First-principles data

## CsCl-type cobalt monosilicide
PET-OMat-S (machine-learned potential) results
remark: without LO-TO splitting
top optical phonon: 265 cm⁻¹
observed: CoSi (B20 cubic, P213): highest zone-centre phonon = 423.4 cm⁻¹ (single crystal, 40 K, inelastic neutron scattering)